Calculated properties

Task: estimate the optPBE-vdW result for Ni2CoCuIn8 in P422.
Answer: V/N 19.6 Å3/atom

Q: What does HSE06 give for MgCN2 in R-3m (biaxial ε_∥ = -1.5%, (11-20) plane)?
A: The V/N is 10.7 Å3/atom.

Task: estimate the PBEsol result for NiPd2CuSn4 in C2/m (-1.2% uniaxial strain parallel to [001]).
Answer: V/N 18.6 Å3/atom

Q: What does PET-OMat-S (machine-learned potential) give for WSi2 in Cmcm?
A: The V/N is 13.9 Å3/atom.
Experiment gives WSi2 (I4/mmm) a volume of 13.48 Å³/atom (diffraction).

Task: estimate the r2SCAN result for MgLaNi2Al2 in P-3m1.
Answer: V/N 18.4 Å3/atom

Q: What does HSE06 give for CsHP2MoO9 in P21/c?
A: The V/N is 16.3 Å3/atom.
Measurements on it find a volume of 15.16 Å³/atom (diffraction).

Q: What does PBEsol give for Li4AuCu3 in Pmm2?
A: The V/N is 13.8 Å3/atom.

Q: What does PBEsol give for CeNiAl in P-62m?
A: The V/N is 17.8 Å3/atom.

Task: estimate the MACE-MPA-0 (machine-learned potential) result for Sr2Mo2CP2 in C2/m (-1% biaxial strain in the (100) plane).
Answer: V/N 19.7 Å3/atom

Task: estimate the HSE12s result for AgZn5 in P4/mmm.
Answer: V/N 15.6 Å3/atom

Q: What does HSE06 give for Ag6AsPO8 in R3 (biaxial ε_∥ = -4.5%, (10-10) plane)?
A: The V/N is 14.0 Å3/atom.

Q: What does r2SCAN give for V5CrFe4 in P4/mmm (remark: doubtful)?
A: The V/N is 12.8 Å3/atom.